Calculated properties

Formula & Space group & System & Method & Remark & Electron work function [eV] & expt. \\
\hline
NiPdGe2 (100) & Pmn21 & 14.3 Å thick film & r2SCAN & - & 4.64 & - \\
ordered Hf0.25Zr0.75SeTe & - & 2D sheet & PBE & - & 4.86 & - \\
NiCoSi4 (11-20) & R-3m & 3.8 Å thick film & revPBE & - & 4.39 & - \\
alpha-titanium nitride iodide & Pmmn & 2D sheet, layer count 3 & r²SCAN+rVV10 & doubtful: the k-mesh, or the interpolation on it, may be too coarse & 5.43 & - \\
rock-salt tantalum(IV) carbide (001) & Fm-3m & 4.5 Å thick film & r2SCAN & - & 3.14 & work function = 4.3 eV ((001) face, experiment quoted from Aizawa) \\
Co2Fe (0001) & P-3m1 & 12.1 Å thick film & PBE & - & 4.85 & - \\
C40 tantalum disilicide (0001) & P6422 & 6.6 Å thick film & r2SCAN & - & 4.20 & TaSi2 (P6222): work function = 4.71 eV (298 K) \\
GaNiS2Br2 & Pmm2 & 2D sheet, layer count 2 & LDA & - & 5.95 & - \\
Al2CuRh (110) & P4/mmm & 8.4 Å thick film & PBEsol & - & 4.76 & - \\
PtTiSi2 (100) & Pmn21 & 8.0 Å thick film & RPBE & - & 4.27 & - \\
ordered Hf0.5Zr0.5N (110) & P4/mmm & 6.8 Å thick film & PBE & - & 2.30 & - \\
L10 CuNi (110) & P4/mmm & 14.0 Å thick film & PBEsol & - & 5.00 & - \\
NiSi & - & (100) film, about 8 Å thick, with Al for the outermost Si & LDA & - & 4.18 & - \\
Ni3Te2 & P21/m & (010) surface, 11.5 Å film & WC & - & 4.54 & - \\
PtTiSe2Te2 & Pm & 2D sheet, 1 monolayer & LDA & doubtful & 4.58 & - \\
Bi2Th (100) & P4/nmm & 9.0 Å thick film & r2SCAN & - & 4.68 & - \\